According to vdW-DF, TiTaGe2Si2 (F222) has a computed band gap of 0.00 eV. At the PBE level, a sheet of PdTa2S3Se3 (+2.4% uniaxial strain in its plane, at right angles to a shortest lattice vector) shows a computed band gap of 0.00 eV. According to PBE, CdPt3 (Pm-3m) has a computed band gap of 0.00 eV. At the revPBE level, Ga$_6$P$_5$As (P3m1, #156) ((0001) biaxial strain, ε$_∥$ = +2%, ε$_⊥$ = 0) shows a computed band gap of 0.72 eV. At the LDA level, the indium lithium oxide InLiO (P4/mmm, #123) ((110) biaxial strain, ε$_∥$ = +1.6%, ε$_⊥$ = 0) shows a computed band gap of 0.00 eV. According to HSEsol, cubic PbTiO3 (Pm-3m) has a computed band gap of 2.66 eV. At the HSE06@PBE level, the gallium aluminum nitride GaAl$_2$N$_3$ (C222, #21) shows a computed band gap of 4.61 eV. When GaAl2N3 (alloy, P63mc) is measured, the band gap is 4.87 eV (film, optical transmittance and reflectance). At the WC level, the Pt-Ni-Al compound PtNi$_5$Al$_2$ (R-3m, #166) (under an applied pressure of 4 GPa) shows a computed band gap of 0.00 eV. At the PBE level, TaSbO$_5$ (Pm, #6) ((100) biaxial strain, ε$_∥$ = +1.6%, ε$_⊥$ = 0) shows a computed band gap of 1.08 eV. At the PBE level, YCd$_4$SbO$_4$ (P4/mmm, #123) (under an applied pressure of 5 GPa) (remark: doubtful: the gap is so narrow that the bands may be crossed or inverted) shows a computed band gap of 0.05 eV. According to HSE06@PBE, the zirconium hafnium oxide Zr$_3$HfO$_8$ (Pmm2, #25) has a computed band gap of 6.18 eV. At the PBE+U level, Li$_2$SbNbO$_6$ (R-3, #148) shows a computed band gap of 2.83 eV.